DFT results

With PBEsol on HSE06 bands + SOC, we obtain for Al2AsSb (P-4m2, #115) (+0.75% (001) biaxial strain) an isotropic average of the electron mobility at room temperature of 1432 cm2/V·s, a mean μ_e in the strained plane at room temperature of 1437 cm2/V·s and an electron mobility μ_e normal to the strain plane at room temperature of 1423 cm2/V·s.
Calculations on A15 Mo3Al (Pm-3n) with DFT-LDA yield a DOS within ~0.2 eV of E_F of 0.403 states/eV per atom.
With PET-OMat-S (machine-learned potential), we obtain for dolomite CaMgC2O6 (R-3) (-1% biaxial strain in the (0001) plane) an orientation-averaged phonon thermal conductivity at room temperature of 6.548 W/(m K), a lattice thermal conductivity κ_⊥ (normal to c) at room temperature of 6.939 W/(m K), a lattice thermal conductivity in the c direction at room temperature of 5.766 W/(m K) and a Tr(κ_L)/3 at room temperature with zero isotopic mass variance of 6.590 W/(m K). In experiments on unstrained CaMgC2O6 (dolomite, R-3), the thermal conductivity is 5.51 W/(m K) (average over directions), the thermal conductivity is 4.7 W/(m K) (single crystal, in the basal plane, 298 K) and the thermal conductivity is 4.3 W/(m K) (single crystal, along c, 298 K).
Calculations on Mo2CGe (P-6m2) with GGA-PBEsol yield an electron-phonon resistivity at 300 K of 21.1 μΩ·cm.
Calculations on InAl2P3 (Imm2, #44) (in the GaAl2P3 lattice) with GGA-PBEsol yield a calculated E_g^dir of 1.409 eV.
With GGA-PBE, we obtain for NbMo (Pm-3m, #221) (superlattice period 1 + 1) an atomic volume of 16.8 Å3/atom.
With GGA-PBEsol, we obtain for Ca2ZnN2 (I4/mmm, #139) a length of lattice vector a of 3.542 angstrom, a c-axis length of 12.44 angstrom, a theoretical density of 3.693 g/cm^3, a ⟨d_NN⟩ of 2.040 angstrom, a shortest Ca–neighbor distance in the first coordination shell of 2.371 angstrom and a longest Ca bond length in the first coordination shell of 2.513 angstrom. When it is measured, a = 3.583, c = 12.658 Å.
Calculations on ferroelectric NaNO2 with GGA-PBE yield an atomic volume of 14.3 Å3/atom. In experiments on it, the volume is 13.83 Å³/atom (diffraction).
Calculations on YB2C2 (P4/mbm, #127) with PET-OMAD-S (machine-learned potential) yield an atomic volume of 10.0 Å3/atom.
With PET-OMAD-S (machine-learned potential), we obtain for KBrF4 (I4/mcm, #140) a Hill-averaged shear modulus G_H of 9.61 GPa, a Hill-averaged Young's modulus of 24.84 GPa, a second-order elastic constant C11 of 28.51 GPa, a second-order elastic constant C12 of 18.40 GPa, a second-order elastic constant C13 of 12.56 GPa and a second-order elastic constant C33 of 36.03 GPa.
With GGA-PBEsol, we obtain for hexagonal GaN (-2.25% (0001) biaxial strain) a Hill-averaged shear modulus G_H of 107.9 GPa, a Hill-averaged Young's modulus of 277.9 GPa, a second-order elastic constant C11 of 381.7 GPa, a second-order elastic constant C12 of 163.7 GPa and a second-order elastic constant C13 of 110.2 GPa. Measurements on unstrained GaN (P63mc) find a shear modulus of 120 GPa (isotropic average) and a Young's modulus of 295 GPa (nanoindentation). Measurements on unstrained GaN (wurtzite, P63mc) find a C11 of 390 GPa (single crystal, bulk), a C12 of 141 GPa (300 K) and a C13 of 106 GPa (single crystal, bulk).
Calculations on Ir2RhPt (I4/mmm, #139) with GGA-PBEsol yield a lowest zone-center optical phonon frequency (negative if imaginary) of 133.3 1/cm, a phonon-limited basal-plane resistivity at room temperature of 7.087 μΩ·cm, a phonon-limited resistivity along the c axis at room temperature of 7.333 μΩ·cm, an electron-phonon coupling constant λ of 0.434 and an electronic mean free path at room temperature of 6.157 nm.
With GGA-PBEsol, we obtain for NbW3 (Pm-3m, #221) a formation energy of 0.50 eV per atom.
Calculations on CuBaAs (P-6m2, #187) with DFT-LDA yield an atomic volume of 23.5 Å3/atom.
With GGA-PBEsol, we obtain for YNi2B2C (I4/mmm, #139) (-3% biaxial strain in (001), no Poisson relaxation) a DOS within ~0.2 eV of E_F of 0.465 states/eV per atom, a directionally averaged bare plasma frequency of 4.764 eV, a Drude ħω_p (ab-plane component) of 4.817 eV, a c-axis unscreened plasma energy of 4.657 eV, a direction-averaged ρλ of 9.789 10⁻¹⁶ Ω m² and an ab-plane ρ × λ of 9.745 10⁻¹⁶ Ω m². Experiment gives unstrained YNi2B2C (I4/mmm) a plasma energy of 4.25 eV (by reflectance and electron energy loss) and a plasma energy of 4.25 eV (reflectance and EELS).
Calculations on Mg2ZnTe3 (I-4m2, #119) with GGA-PBEsol yield an atomic volume of 31.5 Å3/atom.